DFT results

According to phonons at Γ and the response to a field (r²SCAN+rVV10), CsCd₄P₃ (space group P4/mmm) has a low-frequency dielectric constant used as input to AMSET of 21.0 and an effective PO phonon energy ħω_PO of 23 meV.

At the r²SCAN level, La2Zr2O7 (space group C2/m) shows a ΔHf of -3.65 eV per atom. Experiment gives La2Zr2O7 (Fd-3m) a formation enthalpy of -4102 kJ/mol (powder, 298 K, high-temperature oxide melt drop solution calorimetry).